Simulation summary

Crystal; Space group; System; observed; Functional; Remark; Result
MoSSe; P-3m1, no. 164; -; MoSSe (P3m1): optical gap 1.78 eV (film, 1 layer, 0 K, photoluminescence of the neutral exciton); rev-vdW-DF2; -; calculated bandgap 0.65 eV
Cr3O12W; Pm, no. 6; -; -; r2SCAN+rVV10; -; hole effective mass mh* harmonically averaged over directions 2.130 mₑ
Mg6S3Se2Te; P3m1, no. 156; -; -; PET-MAD-S 1.6 (machine-learned potential); -; average volume per atom 25.5 Å3/atom
KSrFe4As4; C2/m; +1% uniaxial strain along [001]; -; GGA-PBEsol; -; "b-axis lattice constant 3.848 angstrom; unit-cell parameter c 7.746 angstrom; ρ 5.955 g/cm^3; avg. NN distance rNN 2.486 angstrom; shortest K nearest-neighbour distance 3.266 angstrom; distance from potassium to the furthest atom in its first coordination sphere 3.873 angstrom"
cassiterite (O2Sn); -; -; volume 11.91 Å³/atom (diffraction); r²SCAN; -; average volume per atom 12.1 Å3/atom
ordered ZnSe0.5Te0.5; P3m1, no. 156; -; -; LDA; -; average volume per atom 24.1 Å3/atom
Pb6CdZnSe8; P2/m; -; -; optB86b-vdW; doubtful: it includes the strain energy of another functional's geometry; E_f -0.52 eV per atom
MoS2Se2V; P-6m2, no. 187; -0.75% biaxial strain in the (0001) plane; -; LDA; -; magnetization M 0.07 μ_B/atom
Ag5CuSn2; Pmm2, no. 25; -1.5% biaxial strain in the (001) plane; -; GGA-PBEsol; -; "density of states within about 0.2 eV of the Fermi energy 0.286 states/eV per atom; average in-plane stress (tensile positive) -1.714 GPa"
27R-SiC; R3m; +3% biaxial strain in the (0001) plane; unstrained SiC (6H, P63mc): hole mass 1 m_e; LDA; -; hole effective mass mh* harmonically averaged over directions 0.541 mₑ
In2GaAlO6; P-6m2; -; -; SevenNet-0+D3(BJ) (machine-learned potential); -; K0 182 GPa
ordered CoGe1.75Si0.25; C2, no. 5; -1.5% uniaxial strain along [100]; -; GGA-PBE; -; average volume per atom 14.3 Å3/atom
hcp Cu; -; -; Cu (phase not stated): density 8.96 g/cm³ (cubic); GGA-PBEsol; -; "cell length a 2.514 angstrom; unit-cell parameter c 4.151 angstrom; ρ 9.290 g/cm^3; avg. NN distance rNN 2.514 angstrom; shortest Cu nearest-neighbour distance 2.514 angstrom; distance from copper to the furthest atom in its first coordination sphere 2.532 angstrom"
AsB3P2; I-4m2, no. 119; +0.5% uniaxial strain along [100]; -; r²SCAN; -; lowest q = 0 optical phonon frequency ν_opt (minus sign if imaginary) 220.6 cm^-1
Ca2CoGe3; P6/mmm, no. 191; -; -; GGA-PBE; -; average volume per atom 27.5 Å3/atom
RhPtNi3Al10; Pm; -; -; GGA-PBEsol; -; density of states within about 0.4 eV of the Fermi energy 0.401 states/eV per atom